{"formula": "monoclinic Ga2O3", "xc": "HSE06@PBE", "calculated band gap [eV]": 3.65, "experiment": "band gap 4.6 eV (β)"}
{"formula": "MoSSe", "sg": "P-6m2", "case": "[1-100] axis strained by -2.4%, remaining dimensions unchanged", "xc": "HSE06@PBE", "calculated band gap [eV]": 1.20, "experiment": "MoSSe (Janus 1H monolayer, P3m1): optical gap 1.75 eV (monolayer, 77 K, photoluminescence)"}
{"formula": "SrCaHfSnO6", "sg": "F-43m", "case": "in the unit cell of BaCaHfSnO6", "xc": "PBEsol", "calculated band gap [eV]": 3.59}
{"formula": "spinel ZnCr2S4", "sg": "Fd-3m", "xc": "r2SCAN", "calculated band gap [eV]": 0.93}
{"formula": "ordered SrZr0.5Ti0.5O3", "sg": "I4/m", "xc": "PBE+U", "calculated band gap [eV]": 2.96}
{"formula": "18H-SiC", "xc": "SCAN", "calculated band gap [eV]": 2.35, "experiment": "SiC (2H, P63mc): band gap 3.33 eV"}
{"formula": "KNaO", "sg": "F-43m", "case": "pressure: 10 GPa", "xc": "GW (G0W0 from PBE)", "calculated band gap [eV]": 3.96}
{"formula": "MgAgAs-type LuNiSb", "xc": "LDA", "calculated band gap [eV]": 0.21}